Calculated properties

MgCu2GeTe4 [#82] by PET-OMat-S (machine-learned potential) -> elastic stiffness coefficient c44 25.05 GPa, ν (Hill average) 0.320, longitudinal sound speed in the polycrystalline material 3.654 km s⁻¹, S-wave velocity of the polycrystalline material 1.881 km s⁻¹, θ_D from the mean sound velocity 203.6 K
Al3P2As [P3m1], +4.5% shear strain between [1-100] and [11-20] by PBE0 -> computed E_g 2.46 eV
WTe2, freestanding sheet, +2% biaxial strain in its plane by DFT (PBEsol) -> computed E_g 0.00 eV
FePt3Ni2 [P2/m], -1.6% biaxial strain in the (001) plane by DFT (PBEsol) -> a-axis length 7.608 Å, b 2.635 Å, length of lattice vector c 8.145 Å, volumetric mass density 16.43 g/cm³, mean nearest-neighbour (NN) spacing 2.583 Å, distance from platinum to the closest atom in its first coordination shell 2.567 Å
PtIrNiAl [#160] by optB88-vdW -> volume 14.1 Å^3/atom
Sr2PbSnF8 [#99] by PET-MAD-S 1.6+D3(BJ) (machine-learned potential) (remark: without LO-TO splitting) -> highest optical phonon frequency at Γ 498 cm^-1
Ru2PtNi [#99] by r2SCAN meta-GGA -> volume 13.3 Å^3/atom
Heusler TiCo2Mn [Fm-3m] by DFT (PBE) -> volume 12.4 Å^3/atom
TaNbCN [#123] by PET-MAD-S 1.6 (machine-learned potential) -> arithmetic mean of the Voigt and Reuss shear moduli 117.4 GPa, polycrystalline Young's modulus (Hill) 304.1 GPa, elastic stiffness coefficient c11 384.9 GPa, elastic stiffness coefficient c12 267.2 GPa, elastic stiffness coefficient c13 83.48 GPa, elastic stiffness coefficient c33 590.1 GPa
ordered MgSn0.5Ge0.5N2 [#7], +1.5% biaxial strain in the (100) plane, other dimensions held by mBJ -> computed lowest direct bandgap 2.753 eV
SnTiMoS6 [#8] by rev-vdW-DF2 -> electronic density of states near the Fermi level (within about 0.2 eV) 0.468 states/eV per atom
InBN2 [R3m], at 2.5 GPa by DFT (PBEsol) -> volume 10.2 Å^3/atom
KLaZrTiO6 [#10] by MACE-MPA-0 (machine-learned potential) (remark: without LO-TO splitting) -> highest optical phonon frequency at Γ 759 cm^-1
MgZn2O3 [#12], +0.8% uniaxial strain along [100] by DFT (PBEsol) -> directionally averaged hole effective mass (harmonic mean) 1.233 m_e, strain energy E_s 0.382 meV/atom, applied uniaxial stress (σ > 0 for tension) 1.751 GPa
KSrZrNbO6 [#129] by r2SCAN meta-GGA (remark: doubtful) -> m_e* 0.46 m_e
cubic SrTiO3 by HSEsol -> computed lowest direct bandgap 3.502 eV; vs expt.: smallest direct gap = 3.75 eV (perovskite, ellipsometry)
MgAgN [#62] by DFT (PBEsol) -> a-axis length 7.599 Å, b 3.568 Å, length of lattice vector c 5.714 Å, volumetric mass density 6.267 g/cm³, mean nearest-neighbour (NN) spacing 2.244 Å, distance from magnesium to the closest atom in its first coordination shell 2.208 Å
InScN2 [P3m1] by DFT-LDA -> volumetric mass density 5.412 g/cm³, mean nearest-neighbour (NN) spacing 2.094 Å, a-axis length 3.511 Å, length of lattice vector c 5.399 Å, Sc-site bond length averaged over the 4 nearest neighbours 2.086 Å
moncheite (PtTe2) by r²SCAN+rVV10 -> volume 25.0 Å^3/atom; vs expt.: volume = 24.43 Å³/atom (diffraction)
ordered SnGe0.5Si1.5N4 [#6] by SevenNet-l3i5 (machine-learned potential) -> volume 13.0 Å^3/atom
ReMoS3Se [#156] by PBE+D3(BJ) -> electronic density of states near the Fermi level (within about 0.2 eV) 0.407 states/eV per atom
ordered KTa0.5Nb0.5O3 [#123], +4.5% uniaxial strain along [100] by HSE06 hybrid DFT -> computed lowest direct bandgap 3.282 eV
V7Ir3Pt18 [#164] by DFT (PBE) -> volume 14.9 Å^3/atom
MoSe2, freestanding sheet, on the lattice of MoS2 by DFT (PBE) -> computed E_g 1.37 eV